{"formula": "Y4Co2Sn5", "sg": "C2/m", "case": "+0.5% (010) biaxial strain", "xc": "PBEsol", "calculated band gap [eV]": 0.0}
{"formula": "In6N4PAs", "sg": "P3m1", "case": "biaxially strained by +2% in the (0001) plane, cell otherwise fixed", "xc": "PET-OMAD-S (machine-learned potential)", "energy relative to the unstrained cell [meV/atom]": 9.155, "mean in-plane stress, positive in tension [GPa]": 3.714}
{"formula": "PdS2", "sg": "Pnnm", "xc": "PBEsol", "volume [Å³ per atom]": 17, "measured": "PdS2 (Pbca): volume 18.99 Å³/atom (diffraction)"}
{"formula": "Ga2SeS", "sg": "R3m", "xc": "r2SCAN+rVV10", "volume [Å³ per atom]": 23}
{"formula": "Ti2Fe2Ir2SnAl", "sg": "P-4m2", "case": "[110] axis strained uniaxially by -1%", "xc": "HSE06", "density of states within about 0.2 eV of the Fermi level [states/eV per atom]": 0.111, "spin polarisation near the Fermi level [%]": 94.55, "largest spin moment on one atom [μB]": 1.080, "energy relative to the unstrained cell [meV/atom]": 1.255, "uniaxial stress, positive in tension [GPa]": -2.913}
{"formula": "PtTe2", "sg": "Pa-3", "xc": "SCAN", "calculated band gap [eV]": 0.0, "measured": "PtTe2 (1T monolayer, P-3m1): band gap 0.51 eV (monolayer, film, scanning tunneling spectroscopy)"}
{"formula": "α-nitrogen (N)", "xc": "HSE06+D3", "calculated band gap [eV]": 9.6, "measured": "N2 (Pa-3): optical gap 8.5 eV (film, 6 K, VUV absorption)"}
{"formula": "BaRhIrSn2", "sg": "I-4m2", "xc": "PET-OMAD-S (machine-learned potential)", "formation energy [eV per atom]": -0.5}
{"formula": "Li2BeSiTe4", "sg": "P1", "case": "+4.5% (001) biaxial strain", "xc": "r2SCAN", "energy relative to the unstrained cell [meV/atom]": 10.54, "mean in-plane stress, positive in tension [GPa]": 1.306}
{"formula": "BiO2", "sg": "P42/mnm", "case": "started as Imma", "xc": "PBEsol", "volume [Å³ per atom]": 15, "measured": "BiO2 (P21/m): volume 23.80 Å³/atom (298 K, diffraction)"}
{"formula": "Ca2Pt2Hg", "sg": "Immm", "xc": "HSE06", "density of states within about 0.2 eV of the Fermi level [states/eV per atom]": 0.335, "shear modulus (Hill average) [GPa]": 29.53, "Young's modulus (Hill average) [GPa]": 78.77, "Poisson's ratio (Hill average)": 0.334, "longitudinal speed of sound in a polycrystal [km/s]": 3.461, "transverse speed of sound in a polycrystal [km/s]": 1.728}
{"formula": "CaAuO2", "sg": "Cmmm", "xc": "LDA", "remark": "doubtful: it includes the strain energy of another functional's geometry", "formation energy [eV per atom]": -1.7}